| Crystal | Symmetry | System | Functional | Remark | Result | measured |
|---|---|---|---|---|---|---|
| ordered Sn₀.₂Ge₀.₄Si₀.₄ | R3m | -2.4% biaxial strain parallel to (0001) | GFN1-xTB (tight binding) | - | energy relative to the unstrained cell 9.739 meV/atom; mean in-plane stress, positive in tension -2.587 GPa | - |
| MnTe | P6₃/mmc | - | PBEsol | - | bulk modulus 38 GPa | MnTe (F-43m): bulk modulus = 37 GPa (film, from Brillouin-scattering elastic constants) |
| CsAlF₄ | I4̄m2 | - | LDA | - | shear modulus (Hill average) 12.42 GPa; Young's modulus (Hill average) 33.09 GPa; elastic constant C11 60.56 GPa; elastic constant C12 8.52 GPa; elastic constant C13 28.76 GPa | - |
| CoPt₃Cu₃ | Imm2 | +2.25% biaxial strain parallel to (001) | PBEsol | - | longest distance from Co to its first shell of neighbours 2.724 Å; strain normal to the (001) plane -2.287 % | - |
| WGeSi₂O₈ | Pm | - | CHGNet 0.3.0 (machine-learned potential) | - | volume 9 Å³ per atom | - |
| cubic double perovskite Ba₂CaOsO₆ | - | -0.5% biaxial strain parallel to (111) | WC | not the ground state | density of states within about 0.2 eV of the Fermi level 0.542 states/eV per atom; spin polarisation near the Fermi level 53.60 %; largest spin moment on one atom 0.872 μB | - |
| BN | P63/mmc | +3.6% biaxial strain in the (0001) plane | optB88-vdW | - | volume 10 Å³ per atom | unstrained BN (P63/mmc): volume = 9.04 Å³/atom (diffraction) |
| Cu₃PS₄ | P2₁ | - | HSE06+D3(BJ) | - | calculated band gap 0.0 eV | - |
| ordered Sn₀.₇₅Si₀.₂₅O₂ | Pmmm | -1% biaxial strain parallel to (010) | rigid-ion Morse (force field) | - | energy relative to the unstrained cell 3.433 meV/atom; mean in-plane stress, positive in tension -5.058 GPa | - |
| Ge₃Si₂C | I4̄m2 | - | PW91 | - | volume 19 Å³ per atom | - |
| PbSn4Se5 | I4/mmm | +2.4% biaxial strain in the (001) plane | r²SCAN | doubtful | energy relative to the unstrained cell 12.55 meV/atom | - |
| PbSrZrSnO6 | P4/mmm | at 7.5 GPa | SevenNet-0 (machine-learned potential) | - | volume 14 Å³ per atom | - |
| cubic perovskite BaTiO₃ | - | shear strain of +0.75% between the [110] and [001] directions | GW (G₀W₀@PBE) | - | calculated smallest direct gap 3.128 eV | unstrained BaTiO3 (Pm-3m): band gap = 3.41 eV (thermal gap from high-temperature equilibrium conductivity (above 600 C), conductivity minimum vs PO2) |
| Pb₂Zn₃SeTe₄ | Imm2 | - | PET-MAD-S 1.6 (machine-learned potential) | - | energy of formation -0.5 eV per atom | - |
| HfGeSi2O8 | C2 | - | r²SCAN | - | mean electron mass 0.58 electron masses | - |
| α-CsSnI₃ | - | - | SevenNet-l3i5 (machine-learned potential) | - | volume 50 Å³ per atom | CsSnI3 (Pnma): volume = 43.59 Å³/atom (300 K, diffraction) |
| LaAlSc₂O₆ | P4/mmm | - | PBEsol | - | volume 13 Å³ per atom | - |
| ordered W₀.₅Mo₀.₅Si₂ | Cmmm | - | LAK | doubtful | density of states within about 0.2 eV of the Fermi level 0.064 states/eV per atom | - |
| BaSrMn₂O₆ | P6̄m2 | FM state | PBE | doubtful: the gap is so narrow that the bands may be inverted | hole mass (harmonic mean over directions) 2.912 m_e | - |
| NiAuIn | P6₃/mmc | cell parameters taken from NiCoIn | PBE | - | mean distance to the nearest neighbour 2.534 Å; mean distance from the Au site to its 11 nearest neighbours 2.693 Å | - |
| RuCoGeSi | Pmn2₁ | - | SevenNet-0 (machine-learned potential) | without LO-TO splitting | top optical phonon 340 cm⁻¹ | - |
| ordered W₀.₂₅Mo₀.₇₅Te₂ | Pmm2 | +1% biaxial strain parallel to (010) | PBE0@PBE | - | calculated band gap 1.8 eV | - |
| In₆P₅As | C222 | - | r²SCAN+D3(BJ) | doubtful: it includes the strain energy of another functional's geometry | energy of formation -0.4 eV per atom | - |
| CaNi₄PbSi₂ | P6̄m2 | - | SevenNet-0 (machine-learned potential) | without LO-TO splitting | top optical phonon 360 cm⁻¹ | - |